Calculated properties

ordered In0.5Ga0.5Se0.5Te0.5, nanosheet, biaxial strain ε∥ = +2.4% by AM05 → mean electron mass 0.19 m_e
Al3V3As8 (P-6) by PET-OMat-S (machine-learned potential) → energy of formation 0.05 eV/atom
NiPdW2 (#47) by DFT-r2SCAN → volume 14.2 Å³/atom
ReO3-type AlF3, biaxially strained by +1% in the (001) plane by PET-MAD-S 1.6 (machine-learned potential) → volume 11.9 Å³/atom; vs expt.: unstrained AlF3 (R-3c): volume 10.92 Å³/atom (diffraction)
CoCd4Se5 (#160), 2 GPa by DFT (LDA) → net moment 0.25 μB/atom
rock-salt ZrN (#225) by AM05 (remark: without LO-TO splitting) → top optical phonon 495 cm-1
GaY3O6 (#146) by DFT-PBEsol → energy of formation -3.17 eV/atom
6H-CdI2 (#156) by PBE+D3(BJ) → volume 35.4 Å³/atom; vs expt.: CdI2 (R-3m): volume 35.47 Å³/atom (diffraction)